{"compound": "SnTiS3Se", "space_group": "No. 156", "system": "(0001) biaxial strain, ε_∥ = +2.4%, ε_⊥ = 0", "method": "PBE+D3(BJ)", "remark": "doubtful: the gap is so narrow that the bands may be crossed or inverted", "calculated electronic band gap [eV]": 0.12}
{"compound": "NbYCaBaO6", "space_group": "No. 216", "method": "WC", "calculated electronic band gap [eV]": 2.95}
{"compound": "GeBi3SbTe7", "space_group": "No. 156", "system": "(0001)-plane biaxial strain: +1.5%", "method": "HSE06@PBE", "remark": "doubtful: the step to a band edge, which was taken from another method's bands, may not hold here", "calculated electronic band gap [eV]": 0.44}
{"compound": "Zn2Cd2Se2TeS", "space_group": "No. 156", "method": "optB88-vdW", "calculated electronic band gap [eV]": 0.00}
{"compound": "Sn2Si3Ge5", "space_group": "No. 160", "system": "+6.75% shear deformation between [010] and [001]", "method": "r2SCAN meta-GGA", "calculated electronic band gap [eV]": 0.00}
{"compound": "In2GeHfO7", "space_group": "No. 8", "method": "HSE06@PBE", "calculated electronic band gap [eV]": 4.14}
{"compound": "ZnCdCl2Br2", "space_group": "No. 8", "system": "(100)-plane biaxial strain: +3%", "method": "DFT-LDA", "calculated electronic band gap [eV]": 2.58}
{"compound": "SnTiPb2O6", "space_group": "No. 25", "system": "under uniaxial strain of +1% in the [100] direction, other dimensions fixed", "method": "r2SCAN meta-GGA", "calculated electronic band gap [eV]": 2.64}
{"compound": "GaIn3Te2Se2", "space_group": "No. 156", "system": "(0001)-plane biaxial strain: -3.6%", "method": "PBE+D3(BJ)", "calculated electronic band gap [eV]": 0.16}
{"compound": "ZrTi3O8", "space_group": "C222", "method": "DFT-LDA", "calculated electronic band gap [eV]": 2.18}
{"compound": "GaSbTe3", "space_group": "C2/m", "method": "r²SCAN+D3(BJ)-ATM", "calculated electronic band gap [eV]": 0.00}
{"compound": "MoSnS2Se2", "space_group": "No. 156", "method": "SCAN", "calculated electronic band gap [eV]": 0.00}
{"compound": "arsenic trisulfide (As2S3)", "space_group": "No. 12", "system": "lattice fixed to that of As2Se3", "method": "HSE06 hybrid DFT", "calculated electronic band gap [eV]": 1.15, "experiment": "unstrained As2S3 (amorphous): optical gap = 2.32 eV (298 K, Tauc gap)"}
{"compound": "In4SbP3", "space_group": "P-43m", "system": "+4.5% biaxial strain in the (001) plane", "method": "RPBE", "calculated electronic band gap [eV]": 0.00}
{"compound": "Sc5BN6", "space_group": "No. 156", "method": "rev-vdW-DF2", "calculated electronic band gap [eV]": 1.48}
{"compound": "PbHgSSe", "space_group": "Pmm2", "system": "at 6 GPa", "method": "DFT-LDA", "calculated electronic band gap [eV]": 0.00}
{"compound": "Co4GdMg", "space_group": "No. 216", "method": "WC", "remark": "not the ground state", "calculated electronic band gap [eV]": 0.00}
{"compound": "calcium peroxide (CaO2)", "space_group": "No. 139", "method": "r2SCAN meta-GGA", "calculated electronic band gap [eV]": 3.62}
{"compound": "Ti2La3N3O4", "space_group": "No. 119", "system": "uniaxially strained by -1% along [001]", "method": "GGA-PBEsol", "calculated electronic band gap [eV]": 0.89}
{"compound": "Cd3Se4", "space_group": "No. 12", "method": "GGA-PBEsol", "calculated electronic band gap [eV]": 0.00}
{"compound": "Ag2Au5", "space_group": "No. 166", "system": "(0001)-plane biaxial strain: -1.5%", "method": "GGA-PBEsol", "calculated electronic band gap [eV]": 0.00}
{"compound": "Cd4SeTe3", "space_group": "No. 6", "method": "HSE06@PBE", "calculated electronic band gap [eV]": 1.22}
{"compound": "K3Cl2Br", "space_group": "No. 164", "method": "GW (G0W0 from PBE)", "calculated electronic band gap [eV]": 7.00}
{"compound": "SnGeTi2O8", "space_group": "Pmmm", "system": "+0.8% uniaxial strain along [001]", "method": "HSE06 hybrid DFT", "calculated electronic band gap [eV]": 3.05}
{"compound": "PbSnNa2I6", "space_group": "No. 83", "method": "GGA-PBEsol", "calculated electronic band gap [eV]": 0.81}
{"compound": "SnSi3", "space_group": "No. 42", "system": "+5.4% shear deformation between [100] and [001]", "method": "GGA-PBE", "calculated electronic band gap [eV]": 0.00}
{"compound": "niobium dioxide (NbO2)", "space_group": "No. 141", "system": "(001)-plane biaxial strain: -1.5%", "method": "PBE+D3(BJ)-ATM", "calculated electronic band gap [eV]": 0.00, "experiment": "unstrained NbO2 (I41/a): band gap = 0.88 eV"}
{"compound": "lithium bismuthate (LiBiO3)", "space_group": "No. 148", "method": "GGA-PBE", "calculated electronic band gap [eV]": 1.13, "experiment": "LiBiO3 (Pccn): optical gap = 1.8 eV (diffuse reflectance)"}
{"compound": "3C-silicon carbide", "space_group": "No. 216", "system": "(001)-plane biaxial strain: +2%", "method": "MS2", "calculated electronic band gap [eV]": 1.35, "experiment": "unstrained SiC (cubic 3C zincblende, F-43m): band gap = 2.4 eV"}
{"compound": "Pb4S2SeTe", "space_group": "No. 6", "system": "(100)-plane biaxial strain: +2.25%", "method": "rev-vdW-DF2", "calculated electronic band gap [eV]": 0.21}
{"compound": "GaB3P4", "space_group": "P-43m", "method": "HSE06@PBE", "calculated electronic band gap [eV]": 1.15}
{"compound": "PbSiCl6", "space_group": "P312", "system": "+1.5% shear strain between [11-20] and [0001]", "method": "HSE06@PBE", "calculated electronic band gap [eV]": 4.50}